Simulation summary

| formula | symmetry | theory | remark | result | observed |
|---|---|---|---|---|---|
| YVO4 | I41/amd | PBE0 | without LO-TO splitting | ω$_{max}$(Γ) 940 1/cm | highest zone-centre phonon = 891.1 cm⁻¹ (Raman) |
| 1T-ZrS2 | P-3m1 | r²SCAN0 | - | calculated band gap E$_g$ 2.82 eV | band gap = 1.78 eV (single crystal, optical absorption) |